Zn6TiO8 (Fm-3m), +1.5% uniaxial strain along [111]; DFT-PBEsol; lowest zone-center optical phonon frequency (negative if imaginary): 50.43 cm⁻¹; average ε_∞: 5.361; polarization-averaged long-wavelength refractive index: 2.315; linear birefringence (e-ray index minus o-ray index): 0.016
KAg2BiCl6 (R-3); DFT-PBEsol; elastic stiffness c44: 4.79 GPa; highest Γ-point phonon frequency of the simulation cell: 243.2 cm⁻¹; Poisson's ratio (Voigt–Reuss–Hill average): 0.335; longitudinal acoustic velocity (polycrystalline average): 2.437 km s⁻¹; polycrystalline shear wave velocity: 1.213 km s⁻¹; Debye temperature (elastic): 130.3 K
rutile SnO2 (P4_2/mnm), -4.5% uniaxial strain along [110]; WC; calculated VBM–CBM gap: 1.2 eV [experimental value: unstrained SnO2 (P42/mnm): band gap 3.5 eV (approximate)]
Ga4S4TeSe (Imm2); DFT-PBEsol; mean atomic volume: 25 A^3/atom
CaY2SnO6 (R3); evGW0@r²SCAN; calculated VBM–CBM gap: 5.8 eV
TiMnRhGe (F-43m), +1.6% biaxial strain in the (001) plane; DFT (LDA); lowest zone-center optical phonon frequency (negative if imaginary): 208.2 cm⁻¹
ordered Rb0.5K0.5O (C2/c), +1.5% uniaxial strain along [001]; DFT-HSE06 (remark: without LO-TO splitting); top zone-centre optical mode: 887 cm⁻¹
Th2NSbO (P3m1); DFT (LDA); electronic density of states near the Fermi level (within about 0.2 eV): 0.145 states/eV per atom
OCl2 (I41/amd); r²SCAN+D3(BJ); calculated VBM–CBM gap: 1.3 eV
BaSrPt2Ge6 (Amm2); MACE-MPA-0 (machine-learned potential); polycrystalline shear wave velocity: 2.006 km s⁻¹; Debye temperature (elastic): 239.3 K
Au4AgSn3 (Pmm2), -1% uniaxial strain along [001]; rSCAN; electronic density of states near the Fermi level (within about 0.2 eV): 0.365 states/eV per atom
VW (P4/nmm); MACE-MPA-0 (machine-learned potential); heat of formation: -0.1 eV atom⁻¹
SrIn2O4 (Cmcm); DFT-PBEsol; mean atomic volume: 13 A^3/atom [experimental value: SrIn2O4 (Pnma): volume 13.10 Å³/atom (diffraction)]
Cu2HgSnTe4 (I-42m), +2.25% shear strain between [110] and [001]; DFT (LDA); lowest zone-center optical phonon frequency (negative if imaginary): 39.43 cm⁻¹
RbBa2TaO5 (Immm); DFT-r2SCAN (remark: doubtful); hole effective mass m_h* harmonically averaged over directions: 3.475 m0
TiGe3C4 (P3m1); DFT-r2SCAN (remark: doubtful); Tr(κ_L)/3 at 300 K: 118.8 W/(m·K); κ_L,c(300 K): 72.36 W/(m·K)
La2ScAu (P4mm); DFT-PBEsol; electronic density of states near the Fermi level (within about 0.2 eV): 1.358 states/eV per atom; average v_F: 2.769 10⁵ m/s; ħω_p (directional average): 4.057 eV; Drude plasma frequency for light polarized in the basal plane: 4.305 eV; ħω_p,c: 3.510 eV; ρ_0λ averaged over transport directions: 10.83 10⁻¹⁶ Ω m²
PbSi3Ge8 (P1); DFT-PBEsol; mean atomic volume: 23 A^3/atom
ScAuGe (F-43m); RPA@r²SCAN; heat of formation: -0.7 eV atom⁻¹
MnRh2 (C2/m), on the lattice of MnPd2; BEEF-vdW; electronic density of states near the Fermi level (within about 0.2 eV): 1.316 states/eV per atom; spin polarisation in the vicinity of the Fermi level: 37.94 %; maximum local spin moment: 3.643 μ_B
Ru2IrNi (Pmm2); HSE12s+SOC; electronic density of states near the Fermi level (within about 0.2 eV): 0.832 states/eV per atom; average v_F: 4.174 10⁵ m/s
Zr3NbN2 (Amm2); DFT-PBEsol; heat of formation: -1.3 eV atom⁻¹
CrTiAs2 (P-3m1), on the lattice of CrHfAs2; DFT-PBEsol; electronic density of states near the Fermi level (within about 0.4 eV): 0.646 states/eV per atom; highest Γ-point phonon frequency of the simulation cell: 270.4 cm⁻¹; maximum local spin moment: 2.677 μ_B
Sn3Si7 (I-4m2), -1.5% biaxial strain in the (001) plane, other dimensions held; GFN1-xTB (tight binding) (remark: without LO-TO splitting); top zone-centre optical mode: 465 cm⁻¹